KZn4P3 (P4/mmm) was studied in r²SCAN, where its mean atomic volume equals 20.0 Å³ per atom. In experiments on KZn4P3 (R-3m), the volume is 20.19 Å³/atom (200 K, diffraction). Within r²SCAN, Li2Pt (Fm-3m) is found to have a crystallographic density D_x of 6.79 g/cm^3 and a cohesion energy of 3.17 eV per atom. Within r²SCAN+rVV10, PbTaO4 (I-42d) is found to have a total magnetic moment per atom of 0.00 μ_B/atom. Mn2Se2S (C2/m) was studied in r²SCAN, where its total magnetic moment per atom equals 1.60 μ_B/atom. Within HSE06, SbSeI (R-3m) is found to have a calculated min. direct gap of 1.31 eV. Within r²SCAN, La4B2Cl5 (Immm) (no spin) is found to have a formation energy per atom of -1.84 eV per atom. Within r²SCAN, ReNi2Ir3 (P-62m) is found to have a formation energy per atom of -0.05 eV per atom. Within r²SCAN, Rb2S (Pbcm) is found to have a formation energy per atom of -1.17 eV per atom. Experimentally, Rb2S (Fm-3m) has a formation enthalpy of -362 kJ/mol (298 K, thermochemical tables). KB2PO6 (Cc) was studied in r²SCAN, where its formation energy per atom equals -2.49 eV per atom. Within r²SCAN, NaCu3O4 (P4/mmm) is found to have a crystallographic density D_x of 4.75 g/cm^3, an energy relative to the most stable decomposition products of 69 meV per atom and a cohesion energy of 3.91 eV per atom. Within r²SCAN, LiLuW2O8 (Cmm2) (no spin) is found to have a crystallographic density D_x of 7.94 g/cm^3 and a cohesion energy of 6.35 eV per atom. Within GGA-PBE, LaNi2Zn (Pnma) is found to have a shear modulus G of 21.8 GPa and a Young's modulus of 60 GPa. Within r²SCAN, Na5AlSi2O8 (C2) is found to have a formation energy per atom of -2.58 eV per atom. SrLaCuCoO5 (P4mm) was studied in r²SCAN, where its formation energy per atom equals -2.24 eV per atom. AgBaSmSe3 (Cmcm) was studied in GGA-PBE (remark: 4f levels left out), where its calculated bandgap energy equals 1.32 eV. Within GGA-PBE, Cs3EuCl6 (P21/c) is found to have a mean atomic volume of 40.8 Å³ per atom. Nb2FeB2 (P4/mbm) was studied in HSE06, where its calculated bandgap energy equals 0.00 eV. CeY2Si2 (P4/mbm) was studied in GGA-PBE, where its formation energy per atom equals -0.60 eV per atom. Within r²SCAN, Cr2Be3Ga (R-3m) is found to have a bulk modulus B of 106 GPa. Within r²SCAN, Hf4CuSi4 (C2/m) is found to have a formation energy per atom of -0.79 eV per atom. Within r²SCAN, CuMg2ScS4 (P4/mmm) is found to have a formation energy per atom of -1.46 eV per atom. Within r²SCAN, Cs2SnF6 (Fm-3m) is found to have a crystallographic density D_x of 4.30 g/cm^3, an energy relative to the most stable decomposition products of 19 meV per atom and a cohesion energy of 4.10 eV per atom. Within r²SCAN, HfRhPt (P4/nmm) is found to have a mean atomic volume of 16.7 Å³ per atom. Within r²SCAN+rVV10, Cu2MnSiSe4 (I-42m) is found to have a formation energy per atom of -0.50 eV per atom.